Computed values

| Formula | Space group | System | Functional | Remark | Atomic volume [Å³/atom] | experimental value |
|---|---|---|---|---|---|---|
| Ga2AlAs3 | I-4m2 | -1% biaxial strain in the (001) plane | PBEsol+D3(BJ) | - | 22.2 | - |
| GaS | R-3m | - | LDA | - | 20.8 | GaS (P63/mmc): volume 21.57 Å³/atom (diffraction) |
| SrMg6InGa | P4mm | - | PBEsol | - | 24.3 | - |
| antiperovskite Er3InC | - | - | r2SCAN | not the ground state | 22.8 | - |
| SrOs2O6 | P-31m | - | LDA+U | - | 13.4 | - |
| YSbV2O8 | I-4m2 | - | HSE06 | - | 13.4 | - |
| C15 NbCo2 | - | +3% biaxial strain in the (001) plane | OFR2 | - | 12.6 | unstrained NbCo2 (Fd-3m): volume 12.95 Å³/atom (diffraction) |
| FePd | I41/amd | - | LDA | - | 12.8 | - |